Zn3Fe2(SeO3)6 (P21/c): calculated and measured properties

Volume: calculated: r2SCAN+U 13.8 Å³/atom | experiment: 13.73 Å³/atom (293 K, diffraction)